Simulation summary

## L21 Co₂MnGe
DFT (PBE) results
mean atomic volume: 12 Å^3/atom

## rutile-type NiF₂, ε_biax = +0.8% in the (001) plane
PET-OMat-S (machine-learned potential) results
mean atomic volume: 12 Å^3/atom
experimental value: unstrained NiF2 (P42/mnm): volume 11.11 Å³/atom (diffraction)

## MgSn₅O₆ (Cm, monoclinic), uniaxial [010] strain of +1.6%
r2SCAN meta-GGA results
mean atomic volume: 18 Å^3/atom

## Pb₈SeTe₇ (C2/m, monoclinic), uniaxial [010] strain of -1.6%
PET-MAD-S 1.6 (machine-learned potential) results
mean atomic volume: 34 Å^3/atom

## Zr₄S₅Se₃ (Cm, monoclinic)
SevenNet-0 (machine-learned potential) results
mean atomic volume: 25 Å^3/atom

## Al₄Se₃S (P3m1, trigonal), uniaxial [11-20] strain of -1%
PET-OMAD-S+D3(BJ) (machine-learned potential) results
mean atomic volume: 23 Å^3/atom

## Hf₂Ti₃N₅ (R-3m, rhombohedral), ε_biax = -1% in the (0001) plane
PET-OMat-S (machine-learned potential) results
mean atomic volume: 10 Å^3/atom

## Na₂Zn₃Te₄ (P-43m, cubic)
PET-OMAD-S (machine-learned potential) results
mean atomic volume: 30 Å^3/atom

## MnP-type CrP, ε_biax = -0.75% in the (001) plane
DFT-LDA results
mean atomic volume: 11 Å^3/atom
experimental value: unstrained CrP (Pnma): volume 12.47 Å³/atom (diffraction)

## YPtSn (F-43m, cubic)
DFT (PBEsol) results
mean atomic volume: 24 Å^3/atom

## Hf4CN (P2/c)
SevenNet-0 (machine-learned potential) results
mean atomic volume: 16 Å^3/atom

## In₃Al₂GaP₃As₃ (Cm, monoclinic), uniaxial [001] strain of -2%
DFT (PBE) results
mean atomic volume: 25 Å^3/atom